DFT-PBEsol predicts that FeW3 in Fm-3m (remark: not the ground state) has a total magnetic moment per atom of 0.46 μB per atom.

AM05+U+SOC predicts that Mn2BaSb2O in P4/mmm has a total magnetic moment per atom of 0.00 μB per atom.

r2SCAN+SOC gives FeZrCa2O6 in Fm-3m (remark: doubtful: the run may have ended in a false, metastable or unconverged electronic or spin state) a total magnetic moment per atom of 0.20 μB per atom.

DFT-HSE06 gives AuNiO2 in R-3m a total magnetic moment per atom of 0.25 μB per atom.

PBEsol+U+SOC gives MnZnF6 in R-3 a total magnetic moment per atom of 0.37 μB per atom. Experimentally, it has a saturation moment per atom of 0.359 μB (LiSbF6 type, 4.2 K, magnetization vs 1/H).

DFT-PBEsol gives UNBr in P4/nmm a total magnetic moment per atom of 0.67 μB per atom.

DFT-HSE06 predicts that CoNi3 in P4/mmm has a total magnetic moment per atom of 1.11 μB per atom. In experiments on CoNi3 (Fm-3m), the saturation moment per atom is 0.9 μB (extrapolated to 0 K and infinite field, magnetic induction).

optB88-vdW predicts that Co3Fe2Ge in P-3m1 has a total magnetic moment per atom of 1.64 μB per atom.

DFT-r2SCAN gives VFeCoGa in F-43m (+1.6% biaxial strain in the (001) plane) (remark: doubtful) a total magnetic moment per atom of 0.27 μB per atom.

DFT-r2SCAN gives Ni2PdCu in P2/m a total magnetic moment per atom of 0.39 μB per atom.

DFT-PBEsol gives MnFe3B2 in Fmm2 a total magnetic moment per atom of 0.90 μB per atom.

BEEF-vdW predicts that L10 manganese aluminum has a total magnetic moment per atom of 1.18 μB per atom.

DFT (LDA) predicts that VTiBr6 in P-31m has a total magnetic moment per atom of 0.00 μB per atom.

r2SCAN+rVV10 gives CoAlGe in P4/nmm (+2% biaxial strain in the (110) plane) a total magnetic moment per atom of 0.19 μB per atom.

r2SCAN+rVV10 gives FeNb5 in P4/mmm ((001)-plane biaxial strain: +1.6%) a total magnetic moment per atom of 0.13 μB per atom.

r2SCAN+SOC predicts that FeNiS2 in P-4m2 has a total magnetic moment per atom of 0.20 μB per atom.

DFT-PBEsol gives Y2ErAuZn2 in P-3m1 a total magnetic moment per atom of 0.40 μB per atom.

DFT-PBEsol gives Sn2RuMgO6 in C2/m a total magnetic moment per atom of 0.06 μB per atom.

MS1 predicts that NiPtFe in I4mm (+2.4% (110) biaxial strain, out-of-plane dimension fixed) has a total magnetic moment per atom of 1.37 μB per atom.

PBEsol+SOC gives MnGeN2 (manganese germanium nitride) in P63/mmc (at the lattice parameters of CoGeN2) a total magnetic moment per atom of 0.59 μB per atom.

r2SCAN+rVV10 predicts that FeNi2Cu in P4/mmm has a total magnetic moment per atom of 1.00 μB per atom.

DFT-HSE06 gives MgCdMn4Te6 in P3m1 (on the lattice of MgCdZn4Te6) a total magnetic moment per atom of 1.67 μB per atom.

rVV10 predicts that Sn2MoSiO6 in R3 has a total magnetic moment per atom of 0.20 μB per atom.

DFT-HSE06 gives FeV3O6 in R3 a total magnetic moment per atom of 1.10 μB per atom.

DFT-PBEsol predicts that PbCoRuO6 in P312 (under 8 GPa) has a total magnetic moment per atom of 0.11 μB per atom.

optB86b-vdW predicts that FeMn3Hf2 in R-3m (uniaxial strain ε = +1% along [0001]) has a total magnetic moment per atom of 0.52 μB per atom.

DFT-r2SCAN gives L10 iron platinum in P4/mmm (ε = +3% along [100], all other strain components zero) a total magnetic moment per atom of 1.81 μB per atom. Experiment gives unstrained FePt (P4/mmm) a net moment of 1.7 μB/atom.

r2SCAN+SOC gives RbOsF6 in R-3 (on the lattice of KOsF6) a total magnetic moment per atom of 0.36 μB per atom.

DFT-PBEsol gives CdAlZn4Ti6 in C2/m (remark: doubtful) a total magnetic moment per atom of 0.09 μB per atom.

SCAN+rVV10 predicts that ordered Mn3In0.5Ga0.5C in Fm-3m (uniaxial strain ε = +2% along [001]) has a total magnetic moment per atom of 1.97 μB per atom.

DFT-r2SCAN gives Pt5Cr in P4/mmm a total magnetic moment per atom of 0.39 μB per atom.

HSE12s gives ZnNiCoSi in F-43m (remark: doubtful) a total magnetic moment per atom of 0.45 μB per atom.